{"formula": "monoclinic Sr₂BiScO₆ (strontium bismuth scandium oxide)", "sg": "P2₁/c", "xc": "r2SCAN", "calculated minimum direct band gap [eV]": 2.72}
{"formula": "monoclinic AgZnInTe₃ (silver zinc indium telluride)", "sg": "Cm", "xc": "HSE06", "calculated minimum direct band gap [eV]": 1.02}
{"formula": "rhombohedral K₂O₁₂Te₃V", "sg": "R-3m", "xc": "HSE06", "calculated minimum direct band gap [eV]": 2.60}
{"formula": "cubic FNa₃Se", "sg": "Pm-3m", "xc": "r2SCAN", "calculated minimum direct band gap [eV]": 3.14}
{"formula": "trigonal SrSnF₆ (strontium tin fluoride)", "sg": "P-31c", "xc": "HSE06", "calculated minimum direct band gap [eV]": 7.81}
{"formula": "rhombohedral HfIn₃Mn₃O₁₂Sb", "sg": "R3", "xc": "r2SCAN+U", "calculated minimum direct band gap [eV]": 1.39}
{"formula": "orthorhombic AlBa₂S₅Sb", "sg": "Pnma", "xc": "HSEsol", "calculated minimum direct band gap [eV]": 3.43, "calculated E_g^SOC [eV]": 3.15, "ρ_calc [g/cc]": 4.09, "formation energy ΔE_cp relative to the most competing phases [meV/atom]": -27, "experiment": "band gap = 2.57 eV (powder, 295 K, diffuse reflectance)"}
{"formula": "triclinic ClCu₇HMo₃O₂₀", "sg": "P1", "xc": "HSE06", "calculated minimum direct band gap [eV]": 2.86, "ρ_calc [g/cc]": 4.18, "formation energy ΔE_cp relative to the most competing phases [meV/atom]": 79}
{"formula": "orthorhombic Ca₃Cd₂O₅ (calcium cadmium oxide)", "sg": "Immm", "xc": "HSE06", "calculated minimum direct band gap [eV]": 3.75}
{"formula": "ReO3-type F₃Sc", "xc": "HSE06", "calculated minimum direct band gap [eV]": 9.29, "ρ_calc [g/cc]": 2.58, "formation energy ΔE_cp relative to the most competing phases [meV/atom]": -4185, "experiment": "density = 2.5 g/cm³"}
{"formula": "NaLi3O2", "sg": "Ia-3", "xc": "HSE06", "calculated minimum direct band gap [eV]": 5.48}
{"formula": "tetragonal Cd₄F₈O₂Ti", "sg": "P4/nmm", "xc": "HSE06+D3", "calculated minimum direct band gap [eV]": 3.86, "calculated E_g^SOC [eV]": 2.93, "ρ_calc [g/cc]": 6.01, "formation energy ΔE_cp relative to the most competing phases [meV/atom]": 64}
{"formula": "orthorhombic CaMgS₂ (calcium magnesium sulfide)", "sg": "Pmmn", "xc": "HSE06", "calculated minimum direct band gap [eV]": 3.84}
{"formula": "tetragonal La₄O₂₁Pb₄Ti₅Tl₂", "sg": "P4/m", "xc": "HSE06", "calculated minimum direct band gap [eV]": 2.52}
{"formula": "Hg2CdTe2S", "sg": "Cmc21", "xc": "HSE06", "calculated minimum direct band gap [eV]": 0.66, "calculated E_g^SOC [eV]": 0.47}
{"formula": "tetragonal Mg₃Hg₂Se₅ (magnesium mercury selenide)", "sg": "I-4m2", "xc": "HSE06", "calculated minimum direct band gap [eV]": 1.45, "calculated E_g^SOC [eV]": 1.34}